First-principles data

- ThCr2Si2-type LaCo2P2 (space group I4/mmm), at 6 GPa: WC N(E) within ~0.2 eV of E_F 0.650 states/eV per atom, spin polarization ratio near the Fermi energy 28.39 %, maximum spin magnetic moment on a single atom 0.503 Bohr magnetons [experiment: LaCo2P2 (tetragonal, I4/mmm) at ambient pressure: ordered moment 0.4 μB (for Co)]
- orthorhombic Sb2O2S (space group Pnnm, #58): r2SCAN+D3(BJ)-ATM directionally averaged hole effective mass (harmonic mean) 0.619 m0, highest Gamma-point phonon wavenumber of the calculated cell 633.0 1/cm
- tetragonal NiGaGe (space group P4/nmm, #129): DFT (PBEsol) average volume per atom 14.4 Å^3/atom
- hexagonal ScRuGe (space group P-62m, #189): PBEsol+DMFT largest lasting magnetic moment of any d shell in the paramagnetic regime 0.090 Bohr magnetons, largest instantaneous d-shell moment m_inst 1.464 Bohr magnetons, quasiparticle mass enhancement 1.107
- Be2SnGeBi2As2 (space group C2): SG4 N(E) within ~0.2 eV of E_F 0.066 states/eV per atom
- Ti5Te (space group Cmmm), at 16 GPa: DFT (PBEsol) frequency of the lowest Γ-point optical mode (negative values denote imaginary frequencies) -72.09 1/cm
- rhombohedral CsCu2BiCl6 (space group R-3, #148), -3% uniaxial strain along [0001]: RS-DDH theoretical E_gap 4.50 eV
- trigonal MgAu2ZnSn (space group P3m1, #156): PET-MAD-S 1.6 (machine-learned potential) arithmetic mean of the Voigt and Reuss shear moduli 16.17 GPa, modulus of elasticity (Hill average) 45.15 GPa, single-crystal elastic constant C11 106.5 GPa, single-crystal elastic constant C12 56.60 GPa, single-crystal elastic constant C13 52.01 GPa, single-crystal elastic constant C33 118.1 GPa
- MnS2 (space group R-3m): r2SCAN+rVV10 theoretical E_gap 0.46 eV [experiment: MnS2 (Pa-3): band gap 2.0 eV (approximate value quoted from Zhou et al.)]
- trigonal SnGe2STe2 (space group P3m1, #156), at 2 GPa: DFT (PBEsol) frequency of the lowest Γ-point optical mode (negative values denote imaginary frequencies) 67.43 1/cm, mean phonon thermal conductivity κ_ph at a temperature of 300 K 1.886 W/mK, in-plane (⊥ c) lattice thermal conductivity at 300 K 1.938 W/mK, κ_L,c(300 K) 1.783 W/mK, isotropic average of the lattice thermal conductivity tensor at 300 K in the absence of isotopic disorder 1.903 W/mK
- Cu2CoBr4 (space group I-42m): hybrid DFT (HSE06) net magnetization 0.43 μB per atom
- Hf3ZrCN3 (space group Pm-3m): PBEsol+SOC theoretical E_gap 0.00 eV
- tetragonal MgCu2ZrTe4 (space group I-42m, #121): hybrid DFT (HSE06) (remark: doubtful) average electron effective mass 0.48 m0
- monoclinic Zn2HgAsI3 (space group Pm, #6), +0.8% biaxial strain in the (010) plane: PET-OMAD-S (machine-learned potential) (remark: without LO-TO splitting) highest optical phonon frequency at Γ 254 1/cm
- In3As2N (space group I-4m2): PET-OMAD-S (machine-learned potential) (remark: without LO-TO splitting) highest optical phonon frequency at Γ 382 1/cm
- tetragonal W2Mo2Si7Ge (space group I4mm, #107), at 4.5 GPa: PBEsol+DMFT theoretical E_gap 0.00 eV